formula & space group & case & method & remark & result & observed \\
\hline
CdO & P42/mnm, no. 136 & - & DFT-PBEsol & - & bulk modulus 92 GPa & CdO (halite, Fm-3m): bulk modulus = 148 GPa (static compression) \\
MnFeCo3Ni3 & P-4m2 & - & vdW-DF & - & density of states within about 0.2 eV of the Fermi level 1.115 states/eV per atom; spin polarisation near the Fermi level -6.00 %; largest spin moment on one atom 2.853 μB & - \\
BC2N & P2221 & at 6 GPa & HSE06@PBE & - & calculated band gap 3.4 eV & BC2N (phase not stated) at ambient pressure: band gap = 2.0 eV \\
GaB2N3 & Fmm2, no. 42 & - & r2SCAN+rVV10 & - & mean electron effective mass 0.55 electron masses & - \\
MnSeO4 & Cmcm, no. 63 & spin-paired calculation & LDA+U & doubtful: it includes the strain energy of another functional's geometry & energy relative to the ferromagnetic start 1355 meV per Mn atom & - \\
SnTiSr2O6 & I4/m, no. 87 & +3% uniaxial deformation along [001] & DFT-r2SCAN & doubtful & hole mass (harmonic mean over directions) 1.605 m_e & - \\
InLiTe2 & P-4m2, no. 115 & - & PET-OMat-S (machine-learned potential) & - & formation energy -0.6 eV per atom & - \\
tetragonal TiPbO3 & - & - & DFT (LDA) & - & volume 12 Å³ per atom & volume = 12.67 Å³/atom (158 K, diffraction) \\
Ir & - & - & CHGNet 0.3.0 (machine-learned potential) & - & bulk modulus 350 GPa & bulk modulus = 355 GPa (fcc, 300 K) \\
ZrMoSe4 & P-6m2, no. 187 & (0001) biaxial strain, ε = -2% & rev-vdW-DF2 & - & strain normal to the (0001) plane 0.859 % & - \\
spinel Cr2ZnS4 & - & -0.5% uniaxial deformation along [001] & PET-OMat-S (machine-learned potential) & without LO-TO splitting & highest zone-center phonon frequency 369 cm⁻¹ & - \\
AlH3 & R-3c, no. 167 & - & WC & - & lowest optical phonon at the zone centre (negative if imaginary) 273.7 cm⁻¹ & - \\